Simulation summary

WSnO5 [Pm, no. 6] / DFT-PBEsol / cell volume per atom 13 Å³/atom
Sn2Ge5C [Pm, no. 6] / DFT-PBEsol / cell volume per atom 23 Å³/atom
B1 niobium(IV) carbide / DFT-PBEsol / cell volume per atom 11 Å³/atom; vs expt.: volume 11.16 Å³/atom (diffraction)
Cd2V2O7 [C2/m] / SevenNet-0 (machine-learned potential) / cell volume per atom 15 Å³/atom; vs expt.: Cd2V2O7 (P-1): volume 12.79 Å³/atom (296 K, diffraction)
PbSnSi4C3Ge3 [Cm, no. 8] / DFT-r2SCAN / cell volume per atom 17 Å³/atom
GaAl3Sb4 [P-43m, no. 215] / PET-OMat-S (machine-learned potential) / cell volume per atom 30 Å³/atom
In2Ag9Au [Cmmm, no. 65] / DFT-PBEsol / cell volume per atom 17 Å³/atom
Zr2HfSSe5 [Cm, no. 8] / PET-OMAD-S+D3(BJ) (machine-learned potential) / cell volume per atom 22 Å³/atom
Cd4SO3 [Pm-3m] / RPBE / cell volume per atom 16 Å³/atom
Ga3AlN4 [P3m1, no. 156] / DFT-PBEsol / cell volume per atom 11 Å³/atom
Sn2TeSSe2 [P2/m] / PET-OMat-S+D3(BJ) (machine-learned potential) / cell volume per atom 26 Å³/atom
Pd3PtZr4Si2Ge2 [Pm, no. 6] / PET-OMat-S (machine-learned potential) / cell volume per atom 17 Å³/atom
NbP (niobium monophosphide) [P-6m2, no. 187] / PET-OMAD-S (machine-learned potential) / cell volume per atom 16 Å³/atom
IrNiSi2 [Pmc21] / SevenNet-0 (machine-learned potential) / cell volume per atom 13 Å³/atom
Cr6Ti2CN3 [C2, no. 5] / DFT-PBEsol / cell volume per atom 10 Å³/atom
MnP-type zirconium monotelluride [Pnma, no. 62] / DFT-PBEsol / cell volume per atom 24 Å³/atom; vs expt.: volume 24.20 Å³/atom (293 K, diffraction)